Calculated properties

We ran r2SCAN on K2CdSe2O6 (R-3m) and found that its calculated energy band gap is 4.43 eV. In the lab, it shows a band gap of 4.77 eV (powder, UV-vis diffuse reflectance).

We ran PBEsol on PdPtTe₂ (P3̄m1) (uniaxial strain ∥ [11̄00]: +2.4%) and found that its density of states N(E) averaged over approximately E_F ± 0.2 eV is 0.504 states/eV per atom, its elastic strain energy is 2.081 meV atom⁻¹ and its applied uniaxial stress (σ > 0 for tension) is 1.403 GPa.